DFT results

ordered Cs0.5Rb0.5HTe (space group Pm, no. 6) | RPA@r²SCAN | E_f: -0.7 eV/atom
rock-salt InAs (space group Fm-3m), -4.5% uniaxial strain along [110], other dimensions held | HSE | DOS near EF (about ±0.2 eV): 0.445 states/eV per atom | Fermi velocity averaged over the Fermi surface: 8.958 10⁵ m/s | uniaxial stress σ (positive in tension): -6.174 GPa
ZnK2Cs2Sb2 (space group R-3m, no. 166) | LDA (remark: without LO-TO splitting) | maximum zone-center phonon frequency (no LO-TO splitting): 291 cm-1
Heusler AlAu2Sc | r²SCAN | density ρ: 11.02 g/cm³ | mean nearest-neighbor separation: 2.836 Å | lattice parameter a: 6.549 Å | mean bond length between the Sc site and its 8 nearest neighbours: 2.836 Å [experiment: a = 6.526 Å (polycrystal, powder X-ray diffraction)]
Sn2Ca (space group Fd-3m, no. 227) | r²SCAN+SOC (remark: doubtful) | DOS near EF (about ±0.2 eV): 0.090 states/eV per atom
Co4MoTi5 (space group P4/mmm, no. 123) | MACE-MPA-0 (machine-learned potential) | volume per atom: 14 A^3/atom
C9Si (space group R3m, no. 160) | HSE | theoretical Eg: 1.7 eV
MgO (space group Fm-3m) | rSCAN | volume per atom: 9 A^3/atom [experiment: volume = 9.34 Å³/atom (300 K, diffraction)]